Calculated properties

## InAlN2 (P3m1), -3% uniaxial strain along [0001]
PBE+D3(BJ) results
theoretical direct band gap: 0.818 eV
experiment: Al0.5In0.5N (alloy, wurtzite, P63mc): optical gap = 2.56 eV (film, sputtered on sapphire, degenerate n-type 10^20-10^21 cm-3, Burstein-Moss shifted)

## cubic perovskite CsCaF3 (Pm-3m, cubic)
PBEsol results
theoretical direct band gap: 7.089 eV

## alpha-cristobalite-like CO2, -3.6% (001) biaxial strain, out-of-plane dimension fixed
HSE06@PBE results
theoretical direct band gap: 9.263 eV

## BaHg2Si2Se7 (Pc, monoclinic)
PBEsol results
theoretical direct band gap: 1.029 eV

## InGa3O6 (R3), -2.25% uniaxial strain along [0001]
HSE06@PBE results
theoretical direct band gap: 3.995 eV
experiment: In0.5Ga1.5O3 (alloy, monoclinic beta-Ga2O3 type (dominant), C2/m): band gap = 4.55 eV (film)

## InY2AlN4 (P-4m2, tetragonal)
LDA results
theoretical direct band gap: 0.972 eV

## Ca6PSbCl6 (P4/mmm, tetragonal)
HSE06@PBE results
theoretical direct band gap: 2.818 eV

## GaAlAsSb (P3m1), -1.5% biaxial strain in the (0001) plane
PBE0 results
remark: doubtful: the run may have ended in a false, metastable or unconverged electronic or spin state
theoretical direct band gap: 0.484 eV